crystal; space group; observed; theory; remark; result
Bi5Ga2O12; C2/m, no. 12; -; r2SCAN; the magnetic order is undecided; "maximum magnetic moment on an individual atom 0.09 μ_B; saturation magnetization 0.04 T; modulus of the electron spin polarization P(E_F) 70 %; min(E_non-FM) − E_FM 1 meV per magnetic atom"
Al4Co5Mn; R-3m, no. 166; -; r2SCAN; the magnetic order is undecided; "maximum magnetic moment on an individual atom 3.23 μ_B; saturation magnetization 0.00 T; modulus of the electron spin polarization P(E_F) 0.00 %; min(E_non-FM) − E_FM -3 meV per magnetic atom"
Nb5Ti2; I4/mmm, no. 139; -; r2SCAN; -; "maximum magnetic moment on an individual atom 0.72 μ_B; saturation magnetization 0.00 T; modulus of the electron spin polarization P(E_F) 0.00 %; min(E_non-FM) − E_FM -16 meV per magnetic atom"
BaNi4O8; R-3m, no. 166; -; r²SCAN+U; -; "maximum magnetic moment on an individual atom 1.67 μ_B; saturation magnetization 0.00 T; min(E_non-FM) − E_FM -2 meV per magnetic atom"
MnO4Sr2; I4/mmm, no. 139; ordered moment 2.42 μB (K2NiF4 type, for Mn, along c, neutron diffraction); r2SCAN; -; "maximum magnetic moment on an individual atom 2.43 μ_B; saturation magnetization 0.00 T; min(E_non-FM) − E_FM -69 meV per magnetic atom"
perovskite CaMoO3; -; -; r²SCAN+U+rVV10; -; "maximum magnetic moment on an individual atom 1.05 μ_B; min(E_non-FM) − E_FM -41 meV per magnetic atom"
Ca3CrN3; Cmcm; -; r2SCAN; -; "maximum magnetic moment on an individual atom 0.71 μ_B; saturation magnetization 0.00 T; min(E_non-FM) − E_FM -23 meV per magnetic atom"
V2P3O10; P21/m; -; r²SCANh; -; "maximum magnetic moment on an individual atom 1.85 μ_B; saturation magnetization 0.00 T; min(E_non-FM) − E_FM -5 meV per magnetic atom"
AlNiTa; Amm2, no. 38; -; r2SCAN; the magnetic order is undecided; "maximum magnetic moment on an individual atom 0.43 μ_B; saturation magnetization 0.00 T; modulus of the electron spin polarization P(E_F) 0.00 %; min(E_non-FM) − E_FM 0.0 meV per magnetic atom"
Mn5Na4O12; C2/c, no. 15; -; r2SCAN; -; "maximum magnetic moment on an individual atom 2.53 μ_B; saturation magnetization 0.76 T; min(E_non-FM) − E_FM 1 meV per magnetic atom"
V3Mn3Si2; R3m; -; r2SCAN; -; "maximum magnetic moment on an individual atom 1.57 μ_B; saturation magnetization 0.49 T; modulus of the electron spin polarization P(E_F) 100 %"
GdBiTe3; R3m; -; r2SCAN; -; "maximum magnetic moment on an individual atom 7.03 μ_B; saturation magnetization 0.00 T; min(E_non-FM) − E_FM -1 meV per magnetic atom"
CP2Sc6; P2_1/c, no. 14; -; r2SCAN; -; "maximum magnetic moment on an individual atom 0.15 μ_B; saturation magnetization 0.11 T; modulus of the electron spin polarization P(E_F) 10 %"
Co5Ni7; Cmmm, no. 65; -; r2SCAN; -; "maximum magnetic moment on an individual atom 2.03 μ_B; saturation magnetization 1.31 T; modulus of the electron spin polarization P(E_F) 67 %; min(E_non-FM) − E_FM 73 meV per magnetic atom"
Ba3Cu2O5; Immm, no. 71; -; r2SCAN; -; "maximum magnetic moment on an individual atom 0.44 μ_B; saturation magnetization 0.00 T; min(E_non-FM) − E_FM -70 meV per magnetic atom"
GdNi; Cmcm, no. 63; saturation moment per atom 3.7 μB (bulk magnetization); r2SCAN; -; "maximum magnetic moment on an individual atom 7.16 μ_B; saturation magnetization 2.13 T; modulus of the electron spin polarization P(E_F) 12 %; min(E_non-FM) − E_FM 9 meV per magnetic atom"
CaNi5; P6/mmm, no. 191; -; r2SCAN; -; "maximum magnetic moment on an individual atom 0.62 μ_B; saturation magnetization 0.38 T; modulus of the electron spin polarization P(E_F) 69 %; min(E_non-FM) − E_FM 30 meV per magnetic atom"
Co3Mn2Si; P6_3/mmc, no. 194; -; PBEsol; -; "maximum magnetic moment on an individual atom 2.84 μ_B; saturation magnetization 0.00 T; modulus of the electron spin polarization P(E_F) 0.00 %; min(E_non-FM) − E_FM -154 meV per magnetic atom"
Mg3NiO4; R-3m, no. 166; -; r2SCAN; the magnetic order is undecided; "maximum magnetic moment on an individual atom 1.64 μ_B; saturation magnetization 0.32 T; min(E_non-FM) − E_FM 0.0 meV per magnetic atom"
NaCo2(SeO4)2(OH)·H2O; Cm, no. 8; -; r²SCAN+rVV10; -; "maximum magnetic moment on an individual atom 2.53 μ_B; saturation magnetization 0.00 T; min(E_non-FM) − E_FM -4 meV per magnetic atom"
Ba2AlGe2; P42/mmc; -; r2SCAN; -; "maximum magnetic moment on an individual atom 0.10 μ_B; saturation magnetization 0.00 T; modulus of the electron spin polarization P(E_F) 0.00 %; min(E_non-FM) − E_FM -10 meV per magnetic atom"
NiSeO4·H2O; C2/c, no. 15; -; r²SCAN+U; -; "maximum magnetic moment on an individual atom 1.72 μ_B; saturation magnetization 0.00 T; min(E_non-FM) − E_FM -4 meV per magnetic atom"
Y7Ni2Te2; Imm2; -; r2SCAN; the magnetic order is undecided; "maximum magnetic moment on an individual atom 0.06 μ_B; saturation magnetization 0.04 T; modulus of the electron spin polarization P(E_F) 18 %; min(E_non-FM) − E_FM 3 meV per magnetic atom"
CuO6SrTe2; C2/c, no. 15; -; r²SCAN+U; -; "maximum magnetic moment on an individual atom 0.68 μ_B; saturation magnetization 0.00 T; min(E_non-FM) − E_FM -3 meV per magnetic atom"
F6Li2V; P4_2/mnm, no. 136; -; r²SCAN+U; the magnetic order is undecided; "maximum magnetic moment on an individual atom 0.78 μ_B; saturation magnetization 0.13 T; min(E_non-FM) − E_FM 0.0 meV per magnetic atom"
Cu2NiO3; Pmmn, no. 59; -; r²SCAN+U; -; "maximum magnetic moment on an individual atom 1.66 μ_B; saturation magnetization 0.00 T; min(E_non-FM) − E_FM -81 meV per magnetic atom"
C2MoU; Pnma, no. 62; -; r2SCAN; -; "maximum magnetic moment on an individual atom 0.95 μ_B; saturation magnetization 0.00 T; modulus of the electron spin polarization P(E_F) 0.00 %; min(E_non-FM) − E_FM -5 meV per magnetic atom"
B4GdMo; Pbam, no. 55; -; r2SCAN; the magnetic order is undecided; "maximum magnetic moment on an individual atom 6.96 μ_B; saturation magnetization 0.00 T; min(E_non-FM) − E_FM 0.0 meV per magnetic atom"
γ-Fe2O6W; -; -; r²SCAN+U; -; "maximum magnetic moment on an individual atom 3.96 μ_B; saturation magnetization 0.00 T; min(E_non-FM) − E_FM -97 meV per magnetic atom"
GeNi3S4; C2, no. 5; -; r2SCAN; -; "maximum magnetic moment on an individual atom 1.03 μ_B; saturation magnetization 0.00 T"
CaCu5-type Co5Y; -; ordered moment 1.77 μB (for Co, polarized neutron diffraction), saturation magnetisation 1.06 T (CaCu5 type, 298 K, spontaneous polarisation Js); r2SCAN; -; "maximum magnetic moment on an individual atom 1.86 μ_B; saturation magnetization 1.12 T; modulus of the electron spin polarization P(E_F) 79 %"
Fe13Ge2; P-1, no. 2; -; r²SCAN+rVV10; -; "maximum magnetic moment on an individual atom 2.79 μ_B; saturation magnetization 2.18 T; modulus of the electron spin polarization P(E_F) 30 %; min(E_non-FM) − E_FM 77 meV per magnetic atom"